Simulation summary

formula  space group  theory  remark  E_f [eV/atom]  observed
Co2NiCu3  P3m1  PBEsol  -  0.09  -
orthorhombic Ba₂RuPdZn  Imm2  vdW-DF2  doubtful: it includes the strain energy of another functional's geometry  -0.36  -
LuS  P63/mmc  BEEF-vdW  doubtful: it includes the strain energy of another functional's geometry  -1.81  LuS (Fm-3m): formation enthalpy = -416.6 kJ/mol (powder, 298 K, Knudsen effusion mass spectrometry with Gibbs-Duhem integration)
orthorhombic Ti₅SnGa₂O₂  Amm2  vdW-DF-cx  doubtful: it includes the strain energy of another functional's geometry  -1.26  -
tetragonal ordered CaMg₀.₅Cd₁.₅Ag₂  P-4m2  PET-MAD-S 1.6 (machine-learned potential)  -  -0.20  -
cubic La₃PbB  Pm-3m  PBEsol  -  -0.29  -
tetragonal SrSc₂HfO₆  P4/mmm  PBEsol  -  -2.96  -
monoclinic Ni₇Li₃  C2/m  MACE-MPA-0 (machine-learned potential)  -  0.02  -
trigonal Hf₃MnCo₂  P-3m1  PET-OMat-S (machine-learned potential)  -  -0.35  -
orthorhombic PbSnS₂  Amm2  r²SCAN+rVV10  -  -0.64  -
cubic La₂AgHg  Fm-3m  SG4  -  -0.38  -
UCr2  Fd-3m  r²SCAN  -  0.46  -